Simulation summary

| crystal | space group | case | theory | remark | result | experiment |
|---|---|---|---|---|---|---|
| CoCu4O5 | P3m1 | - | PET-OMat-S (machine-learned potential) | - | elastic constant C44 13.83 GPa; Poisson's ratio (Hill average) 0.431; longitudinal speed of sound in a polycrystal 5.293 km/s; transverse speed of sound in a polycrystal 1.848 km/s; elastic Debye temperature 275.7 K | - |
| PbGe7 | P3m1 | +2.4% uniaxial strain along [1-100] | GFN1-xTB (tight binding) | - | density of states within about 0.2 eV of the Fermi level 0.115 states/eV per atom; energy relative to the unstrained cell 2.633 meV/atom; uniaxial stress, positive in tension 1.436 GPa | - |
| cubic CoMoO6Sr2 | No. 225 | at 2 gigapascals | PBEsol | doubtful | density of states within about 0.2 eV of the Fermi level 0.389 states/eV per atom; spin polarisation near the Fermi level -90.17 % | - |
| cubic SrTiO3 | Pm-3m | -2% uniaxial strain along [001] | HSE06 | - | calculated smallest direct gap 3.619 eV | unstrained SrTiO3 (cubic perovskite, Pm-3m): smallest direct gap = 3.75 eV |
| rutile TiO2 | P42/mnm | +3% biaxial strain in the (001) plane | PET-MAD-S 1.6 (machine-learned potential) | - | volume 11 Å³ per atom | unstrained TiO2 (P42/mnm): volume = 10.41 Å³/atom (diffraction) |
| monoclinic HfSb6Sr | No. 8 | at 6 gigapascals | PBE | - | longest distance from Hf to its first shell of neighbours 3.113 Å; change in volume -11.41 % | - |
| Ba5Ni2V3O14 | P-3m1 | - | r2SCAN | - | net magnetic moment 0.2 μB per atom | - |
| tetragonal BiGe2KO6 | No. 121 | - | r²SCAN+rVV10 | - | volume 11 Å³ per atom | - |
| ZrTiS4 | P-3m1 | - | PBE | doubtful: the gap is so narrow that the bands may be crossed or inverted | calculated band gap 0.1 eV | - |
| 3R-S2W | No. 160 | uniaxial [11-20] strain of -0.8% | GFN1-xTB (tight binding) | - | volume 17 Å³ per atom | unstrained S2W (R3m): volume = 17.74 Å³/atom (diffraction) |
| L12 LaSn3 | Pm-3m | - | r2SCAN | - | Poisson's ratio (Hill average) 0.287; longitudinal speed of sound in a polycrystal 3.657 km/s; transverse speed of sound in a polycrystal 1.997 km/s; elastic Debye temperature 219.6 K | Debye temperature = 205 K (calorimetric, experimental value quoted from Bucher et al.) |
| FeSi-type RuSi | No. 198 | - | PBE | doubtful: the gap is so narrow that the bands may be inverted | mean electron effective mass 1.02 electron masses | - |